{"formula": "Na2Zn3(SeO3)4", "sg": "C2/c, monoclinic", "xc": "DFT-r2SCAN", "volume [Å³/atom]": 14.2, "observed": "volume = 14.16 Å³/atom (293 K, diffraction)"}
{"formula": "monoclinic potassium lutetium double tungstate", "xc": "PET-OMat, harmonic, on a structure that the potential relaxed and DFT didn't", "remark": "without LO-TO splitting", "highest zone-center phonon frequency [cm-1]": 890}
{"formula": "inverse spinel magnesium ferrite", "sg": "Imma, orthorhombic", "xc": "HSE06+D3", "remark": "D3 may have made this false", "volume [Å³/atom]": 10.2, "observed": "MgFe2O4 (P4122): volume = 9.98 Å³/atom (diffraction)"}
{"formula": "Zn3In2S6", "sg": "P3m1, trigonal", "case": "structure from r2SCAN with the rVV10 vdW correction", "xc": "DFT-HSE06", "calculated least direct gap [eV]": 0.77, "observed": "band gap = 2.8 eV (optical absorption)"}
{"formula": "TmAu2", "sg": "I4/mmm", "xc": "MS2", "formation energy [eV/atom]": -0.88}
{"formula": "CsYCdSe3", "sg": "Cmcm, orthorhombic", "xc": "r2SCAN0", "calculated band gap [eV]": 4.12, "observed": "optical gap = 2.54 eV (for light along the 11.1 Å axis, at an unstated temperature, by optical absorption, on a single crystal)"}
{"formula": "aluminium arsenide (AlAs)", "xc": "BLYP", "isotropic shear modulus [GPa]": 41.4, "isotropic Young's modulus [GPa]": 101, "isotropic Poisson's ratio": 0.218, "elastic constant C11 [GPa]": 98.9, "elastic constant C12 [GPa]": 40.1, "elastic constant C13 [GPa]": 40.1, "observed": "shear modulus = 44 GPa, Young's modulus = 116 GPa, Poisson's ratio = 0.27, C11 = 119 GPa (zincblende, 298 K), C12 = 57.2 GPa (zinc blende, 300 K)"}
{"formula": "Ba6SbB3S12", "sg": "P21/c", "xc": "vdW-DF3-opt2", "lattice constant a [Å]": 12.834, "lattice constant b [Å]": 21.002, "lattice constant c [Å]": 8.321, "cell angle β [degrees]": 101.45}
{"formula": "dithallium oxide (Tl2O)", "sg": "R-3m, rhombohedral", "xc": "DFT (LDA)", "calculated least direct gap [eV]": 0.51}
{"formula": "half-Heusler HfPtSn", "xc": "r2SCAN+rVV10, corrected for spin-orbit coupling", "formation energy [eV/atom]": -1.09}
{"formula": "Nb2AlC MAX phase", "xc": "RPBE", "longitudinal speed of sound [km/s]": 7.11, "transverse speed of sound [km/s]": 4.23, "Debye temperature [K]": 566, "observed": "longitudinal speed of sound = 7165 m/s (211 MAX phase), transverse speed of sound = 4306 m/s, or 4.306 km/s (211 MAX phase), Debye temperature = 577 K (211 MAX phase, from elastic constants)"}
{"formula": "BaHgSe2", "sg": "Pmc2_1, orthorhombic", "xc": "r2SCAN+rVV10", "lattice constant a [Å]": 4.374, "lattice constant b [Å]": 14.906, "lattice constant c [Å]": 7.608, "observed": "a = 4.358, b = 14.881, c = 7.59 Å (153 K, diffraction, on the paper's own axes)"}
{"formula": "Ba2ZnV2O8", "sg": "P2_1/c, monoclinic", "xc": "rVV10", "lattice constant a [Å]": 7.933, "lattice constant b [Å]": 16.276, "lattice constant c [Å]": 6.226, "cell angle β [degrees]": 90.41}
{"formula": "stibiocolumbite (NbSbO4)", "xc": "PBE0", "electronic permittivity": 5.03}
{"formula": "Cs2CdGe3Se8", "sg": "P2_12_12_1, orthorhombic", "xc": "vdW-DF2", "volume [Å³/atom]": 35.2, "observed": "volume = 31.10 Å³/atom (293 K, diffraction)"}
{"formula": "alpha-tungsten(VI) chloride", "xc": "rVV10", "formation energy [eV/atom]": -1.08, "observed": "formation enthalpy = -141.9 kcal/mol (298 K)"}